First-principles data

HSE06 run on Cd3AsCl2Br (space group Pm), Te_{Cl} center (2-fold site), 1/8 substitution finished: calculated maximum gap around the Fermi energy = 0.916 eV, calculated HOMO-LUMO gap = 0.711 eV, M_tot per cell = 1 μ_B, largest single-site spin moment (m_max) = 0.640 μ_B
HSE06 run on t-hafnium dioxide, vanadium incorporated on the Hf sublattice, 1/16 substitution finished: calculated maximum gap around the Fermi energy = 2.981 eV, calculated HOMO-LUMO gap = 2.981 eV, M_tot per cell = 1 μ_B, largest single-site spin moment (m_max) = 0.818 μ_B [expt.: undoped HfO2 (P21/c): band gap 5.9 eV]
HSE06 run on Sn4Ge3Si9 (space group Pm) finished: calculated maximum gap around the Fermi energy = 0.675 eV, calculated HOMO-LUMO gap = 0.675 eV
PBEsol run on ordered AlP0.5Sb0.5 (space group I-42d), Ge_{Sb} center, 1/10 substitution finished: calculated maximum gap around the Fermi energy = 1.034 eV, calculated HOMO-LUMO gap = 0.000 eV
rMS-RPBEl run on Ge2O3, S_{O} center in a sheet, 1/18 substitution finished: calculated maximum gap around the Fermi energy = 3.696 eV, calculated HOMO-LUMO gap = 3.696 eV
HSE06 run on ordered PbSnSe0.25Te1.75 (space group Cm) (remark: doubtful: the cell may not be fully relaxed) finished: calculated maximum gap around the Fermi energy = 0.549 eV, calculated HOMO-LUMO gap = 0.549 eV
r²SCAN run on In2MgGeN4 (space group I-42m), Zn_{Mg} center, 1/4 substitution finished: calculated maximum gap around the Fermi energy = 1.110 eV, calculated HOMO-LUMO gap = 1.110 eV
PBEsol run on Cd3BeS4 (space group I-42m), Hg_{Cd} center (site 2 of 2), 1/12 substitution finished: calculated maximum gap around the Fermi energy = 1.494 eV, calculated HOMO-LUMO gap = 1.494 eV
HSE06 run on In7P6As (space group R3m), S_{P} center (site 6 of 6), dopant: S, 5.56% finished: calculated maximum gap around the Fermi energy = 0.710 eV, calculated HOMO-LUMO gap = 0.000 eV
HSE06 run on delafossite silver indium oxide (space group R-3m), Sb_{Ag} center, 1/7 substitution finished: calculated maximum gap around the Fermi energy = 0.810 eV, calculated HOMO-LUMO gap = 0.703 eV, M_tot per cell = 2 μ_B [expt.: undoped AgInO2 (R-3m): band gap 2.0 eV]
r²SCAN run on Tl3AsSe3 (space group R3m), neutral As-on-Se antisite, 28-atom cell finished: calculated maximum gap around the Fermi energy = 0.410 eV, calculated HOMO-LUMO gap = 0.069 eV [expt.: undoped Tl3AsSe3 (R3m): band gap 1.3 eV]
HSE06 run on chalcopyrite copper indium selenide, Te_{In} center, 1/8 substitution finished: calculated maximum gap around the Fermi energy = 0.279 eV, calculated HOMO-LUMO gap = 0.000 eV [expt.: undoped CuInSe2 (I-42d): band gap 1.0 eV]